We ran DFT-PBE on ordered Sn0.5Ge0.5O2 [P2/c] ((001) biaxial strain, ε = -1%) (remark: doubtful) and found that its hole mass (harmonic mean over directions) is 2.132 m_e. When perovskite ZnKF3 is calculated with DFT-PBE, the theoretical smallest direct gap is 5.157 eV. When hexagonal close-packed Zr ((0001) biaxial strain, ε = -3.6%) is calculated with DFT-PBEsol, the density of states within about 0.2 eV of the Fermi level is 1.073 states/eV per atom, the mean Fermi velocity is 3.504 10⁵ m/s, the energy relative to the unstrained cell is 24.94 meV/atom and the mean in-plane stress, positive in tension is -4.916 GPa. When IrLiCs2C6N6 [Fm-3m] ((001) biaxial strain, ε = +3.6%) is calculated with DFT-PBEsol (remark: without LO-TO splitting), the top optical phonon is 2219 cm⁻¹. We ran DFT-r2SCAN on BBr3 [P63/m] and found that its volume is 29 Å³ per atom. As measured, it has a volume of 30.65 Å³/atom (diffraction). We ran DFT-PBE on the Mn-Pd-Ni compound MnPdNi6 [P4/mmm] and found that its net moment is 0.9 μB per atom. When CoCs2SiO4 [Cmc21] (FM spin arrangement) is calculated with DFT-PBEsol, the energy of formation is -2.0 eV per atom. When Bi3InSe3Te3 [R3m] is calculated with PET-OMat-S+D3(BJ) (machine-learned potential), the bulk modulus is 37 GPa. We ran DFT-r2SCAN on the molybdenum ruthenium nitride MoRuN2 [P-3m1] and found that its theoretical band gap is 0.0 eV. When the yttrium aluminum oxide YAl3O6 [R3] (same cell size and shape as InAl3O6) is calculated with DFT (LDA) (remark: doubtful), the hole mass (harmonic mean over directions) is 1.952 m_e. We ran DFT-PBEsol on the Cd-Hf-Bi compound CdHfBi2 [R-3m] and found that its density is 10.92 g/cm³, its mean distance to the nearest neighbour is 3.181 Å, its lattice constant a is 3.290 Å, its lattice constant c is 34.51 Å and its mean distance from the Hf site to its 6 nearest neighbours is 3.145 Å. We ran MACE-MPA-0 (machine-learned potential) on CdHg2Te3 [C2] (+3% uniaxial strain along [100]) and found that its energy relative to the unstrained cell is 2.493 meV/atom and its uniaxial stress, positive in tension is 0.815 GPa. We ran DFT-PBEsol on the indium gallium aluminum oxide InGa2AlO6 [R3] (remark: doubtful: it includes the strain energy of another functional's geometry) and found that its energy of formation is -2.1 eV per atom. When a sheet of Sn2SiGeSe8 is calculated with DFT-HSE06, the theoretical band gap is 0.7 eV. When the strontium barium ruthenium oxide SrBaRu2O6 [Fm-3m] ((001) biaxial strain, ε = -3%) is calculated with DFT-PBE, the volume is 12 Å³ per atom. We ran MEAM (force field) on the Mn-Fe-Co compound Mn3Fe9Co4 [Pmmm] (uniaxially strained by +1.5% along [001]) and found that its volume is 12 Å³ per atom. When the Mg-Ag-Cu compound MgAgCu [Imma] (uniaxially strained by -1% along [010]) is calculated with DFT-PBEsol, the volume is 16 Å³ per atom. When TiZrC2 [P4/mmm] is calculated with SevenNet-0 (machine-learned potential), the energy of formation is -0.8 eV per atom. When the rhodium platinum oxide RhPtO4 [Cmmm] (uniaxially strained by -1.5% along [010]) is calculated with MACE-MPA-0 (machine-learned potential), the energy relative to the unstrained cell is 2.183 meV/atom and the uniaxial stress, positive in tension is -4.272 GPa. When MgGeN2 [R3m] is calculated with DFT-r2SCAN, the lowest optical phonon at the zone centre (negative if imaginary) is 161.9 cm⁻¹. We ran optB88-vdW on PdNi3Al4 [P4/mmm] and found that its density of states within about 0.2 eV of the Fermi level is 0.385 states/eV per atom. We ran MACE-MPA-0 (machine-learned potential) on the niobium zirconium oxide NbZrO4 [P4/mmm] (uniaxially strained by +3.6% along [110], zero transverse strain) and found that its energy relative to the unstrained cell is 21.25 meV/atom and its uniaxial stress, positive in tension is 16.60 GPa. When ScGa2P2As [P-6m2] is calculated with PBE+D3(BJ), the theoretical band gap is 0.0 eV. We ran PBE+D3(BJ) on ordered Mg0.75Zn0.25O [I4/mmm] and found that its lowest optical phonon at the zone centre (negative if imaginary) is -176.6 cm⁻¹.